According to PBE+D3(BJ), a free-standing 2D crystal of ordered SnS₀.₅Se₁.₅ in P2₁/m, no. 11 (thickness 1 layer) has an enthalpy of formation of -0.31 eV per atom.

According to r2SCAN+rVV10+SOC, WSeS in C2/m (remark: doubtful: it includes the strain energy of another functional's geometry) has an enthalpy of formation of -0.77 eV per atom.

According to r²SCAN, the antifluorite Mg₂Pb(111) surface (thickness t = 8.0 Å) has an ionization energy of 3.63 eV.

According to PBEsol, a neutral phosphorus-on-boron antisite (P_B) (site 2 of 2) in AlB₃P₄ in P4̄m2, no. 115 (32-atom supercell) has a mean outward NN displacement Δr around the defect of 0.196 angstrom and a maximum host-atom displacement of 0.197 angstrom.

According to LDA, HfTiGe2Si2 in F222 has a N(E) within ~0.4 eV of EF of 0.358 states/eV per atom.

According to PBE, an arsenic atom occupying a germanium lattice site (As_Ge) (site 1 of 4) in Ge₄Si₇Sn in P1, no. 1 (on 1 of 8 sublattice sites) has a calculated widest gap in the density of states around EF of 0.222 eV and a calculated energy gap between occupied and unoccupied states of 0.000 eV.

At the r2SCAN+D3(BJ)-ATM level, a neutral Ga vacancy (site 2 of 3) in In3Ga3Al2N8 in Cm (32-atom cell, from the pure elements) (remark: doubtful: it includes the strain energy of another functional's geometry) shows a ΔEf of 6.83 eV.

At the PET-OMat-S (machine-learned potential) level, the L12 HfRh₃(111) surface (thickness t = 9.1 Å) shows a surface energy per unit area of 1.93 J m⁻².

At the LDA level, an oxygen atom occupying a nitrogen lattice site (O_N) (site 3 of 3) in CN₅Zr₆ in P2/m, no. 10 (on 1 of 10 sublattice sites) (remark: doubtful: it includes the strain energy of another functional's geometry) shows a substitutional energy of -1.48 eV.

At the PBE level, the ScSi₂V(100) surface in Pmn2₁, no. 31 (thickness t = 7.2 Å) shows an average nearest-neighbor distance ⟨dNN⟩ of 2.483 angstrom, a slab thickness between the outermost nuclei of 5.734 angstrom and a minimum nearest-neighbour distance of 2.398 angstrom.

At the MACE-MPA-0 (machine-learned potential) level, a neutral H interstitial in Ga2Al2PSb3 in P-4m2 (32-atom cell, from the pure elements) shows a ΔEf of 1.12 eV.

At the r²SCAN level, the NiSi(001) surface in Pmmn, no. 59 (thickness t = 18.7 Å) (remark: doubtful: it includes the strain energy of another functional's geometry) shows a surface energy per unit area of 2.02 J m⁻².

According to PET-OMat-S (machine-learned potential), the tetragonal rutile O₂V(001) surface (thickness t = 5.6 Å) has a surface energy per unit area of 1.22 J m⁻².

According to LDA, pyrite-type CoTe₂ has a calculated Eg of 0.00 eV. Experiment gives CoTe2 (Pnnm) a band gap of 0 eV (a metal, no gap).

According to PBE+D3, As substituting for Se in Ga2TeSe in P-6m2 (12.5% As) (remark: doubtful) has a net spin magnetization integrated over the cell of 0.496 μ_B and a max. atomic spin moment ms of 0.065 μ_B.

According to PBE, ordered Sn₀.₅Si₀.₅C in P6₃mc, no. 186 has an average volume per atom of 13.3 Å3/atom.

At the r²SCAN level, the CoPt(001) surface in P2/m, no. 10 (thickness t = 12.9 Å) (remark: doubtful: it includes the strain energy of another functional's geometry) shows a surface energy per unit area of 1.79 J m⁻².

At the HSE06 level, the ordered In₀.₄Ga₀.₄Al₀.₂P(010) surface in Imm2, no. 44 (thickness t = 7.9 Å) shows a calculated lowest direct bandgap of 2.277 eV.

At the revTPSS level, a phosphorus atom occupying a carbon lattice site (P_C) (site 1 of 2) in ordered Si₂.₅Ge₀.₅C₂ in I4̄m2, no. 119 (with 25% phosphorus) shows a N(E) within ~0.4 eV of EF of 0.110 states/eV per atom.

According to r²SCAN, the (100) surface of LaRhSi3 in I4mm (8.5 Å film) has a surface energy per unit area of 1.22 J m⁻².

At the PBEsol level, the MoN₂V(112̄0) surface in P6̄m2, no. 187 (thickness t = 6.9 Å) shows a work function of 3.92 eV.

At the rev-vdW-DF2 level, a free-standing 2D crystal of ordered GeS₀.₂₅Se₀.₂₅Te₀.₅ in Pm, no. 6 (2 ML) shows a me* of 0.14 m_0.

According to PBE, the (100) surface of TiNbGe2Si2 in C2 (6.4 Å film) has a surface energy per unit area of 1.67 J m⁻².

According to HSE06, InGaAl2N4 in P-42m has a calculated widest gap in the density of states around EF of 3.131 eV and a calculated energy gap between occupied and unoccupied states of 3.131 eV.

At the LDA level, AlAu₂Sn in P6̄m2, no. 187 (remark: doubtful: it includes the strain energy of another functional's geometry) shows an enthalpy of formation of -0.28 eV per atom.

According to PBE, a neutral Al vacancy (site 1 of 2) in LaYAl6 in P-6m2 (48-atom cell) has a N(E) within ~0.4 eV of EF of 0.375 states/eV per atom.

At the PBEsol level, ordered Na₁.₂₅Li₀.₇₅O in P4̄3m, no. 215 shows a maximum zone-centre vibrational frequency of the computational cell of 439.9 cm⁻¹.

According to PBEsol, V substituting for Sn (site 1 of 3) in Sn3Ge2SiN8 in Pm (16.7% V) has a net spin magnetization integrated over the cell of 0.924 μ_B and a max. atomic spin moment ms of 0.781 μ_B.

At the PBE level, a neutral manganese-on-cobalt antisite (Mn_Co) (12-fold site) in B₆Co₂₁Mn₂ in Fm3̄m, no. 225 (29-atom supercell) shows a mean outward NN displacement Δr around the defect of 0.027 angstrom and a maximum host-atom displacement of 0.027 angstrom.

According to PBE+D4, a free-standing 2D crystal of AlHOS has an ionization energy of 5.51 eV.

According to r²SCAN, ordered Hf₀.₇₅Zr₀.₂₅N in Pmmm, no. 47 has a lattice parameter a of 3.199 angstrom, a b-axis lattice constant of 4.532 angstrom and a c of 6.418 angstrom.

According to PBEsol, a neutral titanium monovacancy (V_Ti) in C₃Ta₂Ti in I4/mmm, no. 139 (30-atom supercell) has a N(E) within ~0.4 eV of EF of 0.261 states/eV per atom.